As measured, FeS2 (Pa-3) has a volume of 13.24 Å³/atom (diffraction). We ran DFT-PBEsol on cubic FeS2 and found that its mean atomic volume is 12.6 Å³/atom.

In experiments on CaMoO4 (I41/a), the volume is 12.98 Å³/atom (diffraction). We ran PBE+U on powellite (CaMoO4) and found that its mean atomic volume is 13.5 Å³/atom.

When orthorhombic Sr(OH)2 [#62] is calculated with revPBE (remark: it relaxed far from the starting structure), the mean atomic volume is 14.2 Å³/atom.

Experiment gives Zr3Au (Pm-3n) a volume of 20.64 Å³/atom (diffraction). When A15 Zr3Au is calculated with AM05, the mean atomic volume is 20.2 Å³/atom.

In experiments on LuN (Fm-3m), the volume is 13.53 Å³/atom (diffraction). We ran OFR2 on rock-salt LuN and found that its mean atomic volume is 13.1 Å³/atom.

When FeSb2O4 (P42/mbc) is measured, the volume is 15.58 Å³/atom (diffraction). We ran PBE0 on schafarzikite (FeSb2O4) and found that its mean atomic volume is 16.0 Å³/atom.

Experiment gives Ag2PdO2 (Immm) a volume of 13.56 Å³/atom (diffraction). When Ag2PdO2 [Immm] is calculated with AM05, the mean atomic volume is 13.4 Å³/atom.

As measured, NaMnF3 (Pnma) has a volume of 12.76 Å³/atom (diffraction). We ran MS2 on orthorhombic NaMnF3 [#62] and found that its mean atomic volume is 12.6 Å³/atom.